Calculated properties

ZrNi2Al5 in I4/mmm, (100) surface, 10.0 Å film by r2SCAN meta-GGA → average nearest-neighbor distance 2.483 angstrom, film thickness t from the outermost nuclear positions 8.129 angstrom, minimum atomic pair distance r_min 2.310 angstrom
MgAu5Ag2 in C2/m, point defect Cd_Mg, substituted fraction x = 1/4 by r2SCAN+SOC → DOS within ~0.4 eV of EF 0.278 states/eV per atom
CrAsSe in Pca21 by r2SCAN meta-GGA → calculated largest eigenvalue gap in the neighborhood of the Fermi level 1.099 eV, calculated HOMO-LUMO energy gap ΔEHL 1.099 eV
Hf2Sb in I4/mmm, point defect Si_Sb, substituted fraction x = 1/16 by DFT (PBEsol) → substitution energy E_sub 0.1 eV
ordered Mg0.4Cd0.6Te in Cm, neutral point defect V_Mg (site 2 of 2), 30-atom supercell, referenced to the pure elements by HSE06 hybrid DFT (remark: doubtful: it includes the strain energy of another functional's geometry) → E_form 4.7 eV
BiSb3Te6 in Imm2, (100) face, 4.3 Å thick film by HISS → calculated band gap Eg 0.0 eV [expt.: bulk BiSb3Te6 (alloy, R-3m): band gap 0.17 eV (FTIR absorption edge)]
Ni5Ga2Sb in I4/mmm by DFT (PBEsol) → elastic constant C44 89.78 GPa, polycrystalline Poisson's ratio ν (Hill average) 0.341, vL (polycrystal) 5.334 km s⁻¹, isotropic aggregate VS 2.623 km s⁻¹, Debye temperature from elastic constants 381.1 K
Ni2CuAl in Pmmm, (110) surface, 10.3 Å film by WC → WF 4.9 eV
IrBiS in Pca21 by DFT (PBEsol) → lowest ω_opt(Γ) (< 0 if imaginary) 83.80 1/cm
GeSiC in P-3m1 by PBEsol+D3(BJ) → DOS within ~0.4 eV of EF 0.114 states/eV per atom
GaB2P3 in Imm2, (100) surface, 10.1 Å film by HSE06 hybrid DFT → ionization potential (IP) 5.9 eV
GdV2O4 in I41/amd, Ta substituting for Gd, 1 in 4 by optB86b-vdW+U (remark: not the ground state) → DOS within ~0.4 eV of EF 0.521 states/eV per atom, spin polarisation near the Fermi level 37.87 %, total magnetization of the cell 35.17 Bohr magnetons, largest atomic spin magnetic moment 6.861 Bohr magnetons
Ti4CoZn3 in P4/mmm, (110) surface, 6.4 Å film by r2SCAN meta-GGA → calculated band gap Eg 0.0 eV
Ho2SbO2 in I4/mmm by HSE06 hybrid DFT → calculated band gap Eg 0.0 eV
Zr2SnTiTe8 in C2/m by SCAN+rVV10 → DOS within ~0.4 eV of EF 0.388 states/eV per atom
WMoC in P-3m1, (10-10) surface, 5.3 Å film by HSE06 hybrid DFT → WF 3.6 eV
Nb4MoGe3 in I4/mcm, (101) surface, 6.8 Å film by r2SCAN meta-GGA → DOS within ~0.2 eV of EF 0.604 states/eV per atom
NaCrF6 in Fm-3m, (001) face, 12.2 Å thick film by DFT-LDA (remark: doubtful: it includes the strain energy of another functional's geometry) → surface energy γ 0.1 J/m2
ordered Sc0.4In0.4Ga0.2N in C2/m by DFT (PBEsol) → volume per atom 11 A^3/atom
IrRh2Pt in R-3m, (11-20) face, 8.1 Å thick film by r2SCAN+SOC (remark: doubtful: it includes the strain energy of another functional's geometry) → surface energy γ 2.6 J/m2
Mg2NiCoSb2 in Ibam by DFT (PBEsol) → net magnetic moment μ 0.1 μB per atom
ordered Sn0.5Ge0.5S0.5Te0.5 in Pm by r2SCAN meta-GGA → calculated band gap Eg 0.7 eV
ScBr3 in R-3, sheet, 3 layers by rVV10 → cleaving energy 0.3 J/m2
Pt3Au in P4/mmm, point defect In_Au, 12.5% In substitution by r2SCAN+rVV10 → DOS within ~0.4 eV of EF 1.146 states/eV per atom